Simulation summary

crystal & symmetry & system & theory & remark & result & measured \\
\hline
C$_8$H$_{26}$Al$_2$N$_4$ & P$\bar{1}$ & under 1.5 GPa pressure & r²SCAN+D3(BJ) & doubtful & m$_h$* (harmonic average over directions) 2.994 mₑ & - \\
ZnCd5O6 & P31m & - & HSE06 & doubtful: it includes the strain energy of another functional's geometry & enthalpy of formation -1.10 eV per atom & - \\
RuLaBa$_{2}$O$_{6}$ & No. 148 & uniaxial strain ∥ [0001]: +3%, transverse dimensions constant & HSE06 & - & magnetization M 0.30 μB/atom & - \\
ordered Hg$_{0.375}$Zn$_{0.625}$S$_{0.625}$Se$_{0.375}$ & P3m1 & - & Stillinger-Weber (force field) & - & softest optical mode frequency at q = 0 (negative if unstable) 23.21 cm-1 & - \\
UCd$_2$O$_5$ & C2/c & (001)-plane biaxial strain: +3%, cell clamped out of plane & HISS+SOC & - & theoretical lowest direct bandgap 4.506 eV & - \\
Nb$_4$Co$_3$Ni$_3$Cu$_2$ & Pm & (001) plane strained biaxially by +1.6% & PBEsol & - & volume per atom 12.8 Å³/atom & - \\
ordered Cd$_{0.2}$Hg$_{0.8}$Se$_{0.4}$Te$_{0.6}$ & I$\bar{4}$m2 & - & Stillinger-Weber (force field) & - & softest optical mode frequency at q = 0 (negative if unstable) 31.92 cm-1 & - \\
ZrSnS$_4$ & P$\bar{4}$m2 & -3% strain along [001], no Poisson relaxation & HSE06 & - & theoretical lowest direct bandgap 1.847 eV; elastic strain energy 4.814 meV/atom; uniaxial normal stress (compression negative) -2.086 GPa & - \\
SrGeCl$_6$ & Fm$\bar{3}$m & - & PBEsol+D3(BJ)-ATM & - & arithmetic mean of the Voigt and Reuss shear moduli 8.61 GPa; Hill-averaged Young's modulus 23.41 GPa; elastic stiffness constant C$_{11}$ 73.62 GPa; elastic stiffness constant C$_{12}$ 4.79 GPa; elastic stiffness constant C$_{44}$ 1.56 GPa & - \\
MgSc2HfN4 & P2/m & - & HSE06 & - & theoretical band gap E$_g$ 0.75 eV & - \\
AlB4N3As2 & R3m & - & PBEsol & - & DOS within ~0.2 eV of E$_F$ 0.095 states/eV per atom & - \\
Fe$_2$WCSn & P4/mmm & (001)-plane biaxial strain: +2%, cell clamped out of plane & BLYP & - & magnetization M 0.74 μB/atom & - \\
IrTeBr & R3m & - & HSE06 & doubtful: it includes the strain energy of another functional's geometry & enthalpy of formation -0.40 eV per atom & - \\
Zr$_5$In$_2$C$_3$ & R$\bar{3}$m & - & HSE06 & - & enthalpy of formation -0.91 eV per atom & - \\
HfSb & R3m & - & SCAN & doubtful: it includes the strain energy of another functional's geometry & enthalpy of formation -0.41 eV per atom & - \\
WAg & Pm-3m & at 3 GPa & PBEsol+SOC & - & DOS within ~0.2 eV of E$_F$ 1.203 states/eV per atom; mean Fermi speed 3.502 10⁵ m/s & - \\
Mg3IrO6 & R-3 & - & r²SCAN & doubtful: a missing or small moment may come from starting with too little spin, or none & enthalpy of formation -2.04 eV per atom & - \\
C$_7$H$_8$S & P2$_1$ & - & r²SCAN+D4 & - & theoretical lowest direct bandgap 3.792 eV & - \\
B$_5$PAs$_3$Sb & R3m & (0001) plane strained biaxially by +0.5% & PBEsol & - & conduction-band effective mass 0.32 mₑ & - \\
ordered Sc$_{0.25}$Ga$_{0.5}$Al$_{0.25}$N & Pmm2 & - & WC & - & theoretical band gap E$_g$ 2.38 eV & - \\
Mn$_3$Ge & P6$_3$/mmc & - & AM05 & - & DOS within ~0.2 eV of E$_F$ 1.315 states/eV per atom; spin polarisation of the electronic states near the Fermi level 52.96 %; largest on-site spin moment 1.431 μ_B & ordered moment = 2.2 μB (hexagonal, breathing kagome, for Mn, 10 K, polarized neutron diffraction) \\
CSe$_2$ & Pbcn & - & r²SCAN+D3(BJ) & - & enthalpy of formation 0.67 eV per atom & - \\
HgI2 & Cmc21 & - & rev-vdW-DF2 & doubtful & m$_h$* (harmonic average over directions) 1.122 mₑ & HgI2 (phase not stated): hole mass = 1.03 m_e (single crystal, in the basal plane, 1.2 K, cyclotron resonance) \\
AsAlNSb & P3m1 & - & LDA & - & volume per atom 19.8 Å³/atom & - \\